{"compound": "AgC₂Li", "space_group": "P6̄m2, #187", "method": "MACE-MPA-0 (machine-learned potential)", "cell volume per atom [Å^3/atom]": 18}
{"compound": "C₁₆H₁₂Te₂", "space_group": "P2₁/c, #14", "method": "r²SCAN+D3(BJ)", "cell volume per atom [Å^3/atom]": 12}
{"compound": "Zn3BeN2O", "space_group": "P4/mmm", "method": "MACE-MPA-0 (machine-learned potential)", "cell volume per atom [Å^3/atom]": 10}
{"compound": "C₃H₅ClN₂Se", "space_group": "P2₁/c, #14", "method": "r²SCAN+D3(BJ)", "cell volume per atom [Å^3/atom]": 13}
{"compound": "Cu₃Ta", "space_group": "P6₃/mmc, #194", "method": "EAM (force field)", "cell volume per atom [Å^3/atom]": 13}
{"compound": "O₄PtSi₂", "space_group": "P2₁/c, #14", "system": "uniaxial strain ε = -1% along [100]", "method": "r²SCAN+rVV10", "cell volume per atom [Å^3/atom]": 10}
{"compound": "Ti3C2Si", "space_group": "P63/mmc", "system": "+3% biaxial strain in the (10-10) plane", "method": "GGA-PBEsol", "cell volume per atom [Å^3/atom]": 12, "lab value": "unstrained Ti3C2Si (P63/mmc): volume = 11.89 Å³/atom (diffraction)"}
{"compound": "Sn2Sb2Te3S2", "space_group": "Cm", "system": "-4.5% biaxial strain in the (100) plane", "method": "r²SCAN", "cell volume per atom [Å^3/atom]": 29}
{"compound": "kesterite-type Cu₂Se₄SnZn", "system": "uniaxial strain ε = -3% along [100]", "method": "PET-OMat-S (machine-learned potential)", "cell volume per atom [Å^3/atom]": 24, "lab value": "unstrained Cu2Se4SnZn (I-42m): volume = 22.93 Å³/atom (diffraction)"}
{"compound": "ordered Hf₁.₅Zr₀.₅BiP", "space_group": "P3m1, #156", "method": "GGA-PBEsol", "cell volume per atom [Å^3/atom]": 21}
{"compound": "Se₂TlY", "space_group": "R3̄m, #166", "method": "r²SCAN", "cell volume per atom [Å^3/atom]": 29}
{"compound": "LaO₃Y", "space_group": "Imma, #74", "method": "HSE", "cell volume per atom [Å^3/atom]": 15}
{"compound": "ordered ZnSe₀.₂₅Te₀.₇₅", "space_group": "Cmmm, #65", "method": "PET-MAD-S 1.6 (machine-learned potential)", "cell volume per atom [Å^3/atom]": 22}
{"compound": "K₂O₄U", "space_group": "I4/mmm, #139", "method": "CHGNet 0.3.0 (machine-learned potential)", "cell volume per atom [Å^3/atom]": 18, "lab value": "volume = 17.62 Å³/atom (diffraction)"}
{"compound": "Ag₂Au₉Cu", "space_group": "Cmmm, #65", "system": "P = 8 GPa", "method": "HSE", "cell volume per atom [Å^3/atom]": 16}
{"compound": "wurtzite TeZn", "system": "biaxially strained by -0.8% in the (101̄0) plane", "method": "N12", "cell volume per atom [Å^3/atom]": 28, "lab value": "unstrained TeZn (P63mc): volume = 27.59 Å³/atom (diffraction)"}
{"compound": "BaGa₂IrPt", "space_group": "I4̄m2, #119", "method": "GGA-PBEsol", "cell volume per atom [Å^3/atom]": 20}
{"compound": "In₂NP", "space_group": "R3m, #160", "method": "vdW-DF-cx", "cell volume per atom [Å^3/atom]": 21}
{"compound": "ordered SnZnSe₀.₅Te₁.₅", "space_group": "R3̄m, #166", "method": "r²SCAN", "cell volume per atom [Å^3/atom]": 26}
{"compound": "CoIr₉Ru₂", "space_group": "P4/mmm, #123", "system": "P = 1.5 GPa", "method": "r²SCAN", "cell volume per atom [Å^3/atom]": 14}
{"compound": "C5H6N2O4", "space_group": "P-1", "system": "at 3 GPa", "method": "r²SCAN+D3(BJ)-ATM", "cell volume per atom [Å^3/atom]": 8, "lab value": "C5H6N2O4 (P-1) at ambient pressure: volume = 9.88 Å³/atom (293 K, diffraction)"}
{"compound": "AgCa₂S₄Sc", "space_group": "P2/m, #10", "system": "uniaxial strain ε = +2.4% along [100]", "method": "MACE-MPA-0 (machine-learned potential)", "cell volume per atom [Å^3/atom]": 22}
{"compound": "AlCuNi", "space_group": "Imma, #74", "system": "P = 4.5 GPa", "method": "EAM (force field)", "cell volume per atom [Å^3/atom]": 13}
{"compound": "ordered In₀.₅Al₀.₅Ag₃", "space_group": "P4/mmm, #123", "method": "r²SCAN", "cell volume per atom [Å^3/atom]": 18}